First-principles data

formula & symmetry & system & functional & remark & result & experimental value \\
\hline
AlPd$_2$ & #62 & - & rev-vdW-DF2 & - & computed energy gap 0.00 eV & - \\
Tl$_4$OCl$_2$ & #121 & - & HSE06 hybrid DFT & - & computed energy gap 1.62 eV & - \\
ilmenite-type TiMgO$_3$ & - & - & a calculation of effective masses (r2SCAN on HSE06's structure, without spin-orbit coupling) & - & average hole effective mass 3.891 m_e; DOS effective mass of electrons m$_{de}$ 18.02 m_e; electron effective mass in the lightest direction 3.92 m_e; effective electron mass m$_n$* in the direction of largest mass 12.19 m_e; CB to CB+1 separation ΔE at the CBM k-point 0.27 eV; density of states effective mass of holes m$_{dh}$ 14.418 m_e & - \\
L10 IrTa & - & - & PBEsol, quasi-harmonic to first order & - & PBEsol coefficient of linear thermal expansion (CLTE) at 300 K, averaged over the three axes 7.0 ppm/K; mean linear CTE (300–1000 K, PBEsol) 7.2 ppm/K; thermodynamic Gruneisen parameter γ$_{th}$ from PBEsol at T = 300 K 2.37 & - \\
InPd$_2$Zr$_2$Sb & #122 & - & vdW-DF3-opt2 & - & net magnetization 0.00 Bohr magnetons per atom & - \\
Cu5Te3Se2 & Pmmn & - & r2SCAN+rVV10, for the best-conducting or the mean polarisation & above a zero of ε1 at 1.95 eV that is too damped to count & first plasmon energy E$_p$ (best-conducting or mean polarisation) 17.72 eV & - \\
Cu$_3$AcSr$_2$O$_6$ & #12 & - & r2SCAN+rVV10, from the optical spectrum & - & Drude plasma frequency 3.69 eV & - \\
V$_2$SrLi$_2$O$_7$ & #139 & - & r2SCAN, averaged at 300 K & - & average hole effective mass 2.06 m_e & - \\
K$_3$AsO$_3$ & #198 & temperature: 300 & Boltzmann equation in PET-MAD, on a structure that the potential relaxed and DFT didn't & - & average phonon thermal conductivity at 300 K from Boltzmann transport with an ML potential 0.79 W/(m K); largest principal value of the lattice thermal conductivity tensor at 300 K (machine learning interatomic potential, phonon BTE) 0.79 W/(m K); smallest principal value of the MLIP-based BTE lattice thermal conductivity tensor at 300 K 0.79 W/(m K); κ$_{ph}$ anisotropy ratio (max/min, 300 K, MLFF + BTE) 1.00; κ$_L$,avg (300 K, isotopically pure, BTE, MLIP) 0.79 W/(m K); average phonon linewidth as a percentage of frequency at 300 K from a BTE calculation with a machine learning potential (MLP) 5.7 % & - \\
Mo$_5$Zn$_2$Mg$_2$N$_9$ & #187 & - & r2SCAN meta-GGA & - & density ρ 7.42 g/cc; cohesive energy (E$_{coh}$) 5.01 eV per atom; DOS at the Fermi level 0.136 per eV per atom & - \\
Pd$_2$Te$_3$Se$_3$ & #166 & - & r2SCAN+rVV10 & - & net magnetization 0.00 Bohr magnetons per atom & - \\
CuCaGe & #129 & - & r2SCAN+rVV10 & - & volume per atom 19.6 Å^3/atom & CuCaGe (Pna21): volume = 19.46 Å³/atom (diffraction) \\
Zn3MoN4 & Pmn21 & - & at 0 K, r2SCAN & - & largest linear electro-optic coefficient at constant strain 1.95 pm/V; maximum clamped electro-optic figure of merit n³r 38.0 pm/V; clamped n³r/ε in the optimal direction (ε parallel to the applied field) 2.75 pm/V & - \\
Pd$_2$BaH$_4$ & #139 & - & r2SCAN meta-GGA & - & ΔE$_f$ -0.34 eV per atom & - \\
LaPb$_2$NaSe$_4$ & #139 & - & HSE06 hybrid DFT & - & computed energy gap 1.36 eV & - \\
CdBa$_2$ & #139 & - & r2SCAN meta-GGA & - & ΔE$_f$ -0.26 eV per atom & - \\
CsBa2LuS4 & Cmmm & - & r2SCAN+rVV10 & - & ΔE$_f$ -2.24 eV per atom & - \\
Nb3In & Pm-3n & - & r2SCAN meta-GGA & - & volume per atom 18.7 Å^3/atom & volume = 18.64 Å³/atom (diffraction) \\
ThSe$_2$ & #11 & - & rev-vdW-DF2 & - & density ρ 8.52 g/cc; E$_{compound}$ − E$_{competing}$ phases 12 meV atom⁻¹ & ThSe2 (PbCl2 type, Pnma): density = 8.5 g/cm³ (X-ray density, X-ray diffraction) \\
FeSc2Te2 & I-42d & - & r2SCAN meta-GGA & - & density ρ 6.08 g/cc; E$_{compound}$ − E$_{competing}$ phases 284 meV atom⁻¹; cohesive energy (E$_{coh}$) 4.24 eV per atom; DOS at the Fermi level 0.26 per eV per atom & - \\
Sr$_2$NaGe$_2$N$_2$ & #11 & - & r2SCAN+rVV10 & - & ΔE$_f$ -0.59 eV per atom & - \\
AlGaCa$_2$Si$_2$ & #156 & - & r2SCAN+rVV10 & - & net magnetization 0.00 Bohr magnetons per atom & - \\
MoNbB$_2$ & #38 & - & r2SCAN meta-GGA & - & density ρ 8.07 g/cc; E$_{compound}$ − E$_{competing}$ phases -6 meV atom⁻¹; cohesive energy (E$_{coh}$) 6.80 eV per atom; DOS at the Fermi level 0.39 per eV per atom & - \\
WHfBi$_2$O$_8$ & #5 & - & r2SCAN meta-GGA & - & net magnetization 0.00 Bohr magnetons per atom & - \\
NbBiO$_4$ & #15 & - & HSE06 hybrid DFT & - & computed direct band gap 3.86 eV; computed E$_g$ (with SOC) 3.47 eV; density ρ 7.75 g/cc; E$_{compound}$ − E$_{competing}$ phases 29 meV atom⁻¹ & NbBiO4 (P-1): band gap = 3.36 eV (powder, diffuse reflectance); NbBiO4 (phase not stated): band gap = 2.6 eV, density = 7.297 g/cm³ (from XRD lattice parameters) \\
KInS$_2$O$_8$ & #148 & - & r2SCAN meta-GGA & - & highest Γ-point phonon frequency without LO–TO splitting 1290 1/cm; frequency of the most intense Raman mode in the 120–400 cm⁻¹ range 317 1/cm; absolute Raman efficiency of the dominant line in the 120–400 cm⁻¹ window 101.0 10⁻⁹ per cm and steradian; total Raman dS/dΩ (non-LO modes, 120–400 cm⁻¹) 129.6 10⁻⁹ per cm and steradian; peak area of the strongest Raman mode in the 120–400 cm⁻¹ region normalized to the area of the entire spectrum 38 % & - \\
NbSe2Cl2 & C2/m & - & r2SCAN+D4 & - & density ρ 4.49 g/cc; E$_{compound}$ − E$_{competing}$ phases -4 meV atom⁻¹ & - \\
InZr$_2$C MAX phase & - & - & GGA-PBEsol & - & density ρ 7.17 g/cc; DOS at the Fermi level 0.27 per eV per atom & density = 7.1 g/cm³ (theoretical density from lattice parameters) \\
Pb$_2$NaBrF$_4$ & #123 & - & r2SCAN meta-GGA & - & net magnetization 0.00 Bohr magnetons per atom & - \\
HBO2 & P21 & - & HSE06 hybrid DFT & - & computed energy gap 9.15 eV & - \\
AsSeI & #156 & - & r2SCAN+rVV10 & - & ΔE$_f$ -0.15 eV per atom & - \\
CrNa$_2$As & #63 & - & r2SCANh & - & r²SCANh bandgap E$_g$ 0.94 eV; E$_g$,dir − E$_g$ (r2SCANh) 0.46 eV & - \\